First-principles data

| compound | space group | case | method | cell volume per atom [Å^3/atom] | experimental value |
|---|---|---|---|---|---|
| MoIr | Pnma | -1% uniaxial strain along [001] | PBEsol | 14 | unstrained MoIr (Pmma): volume = 14.64 Å³/atom (diffraction) |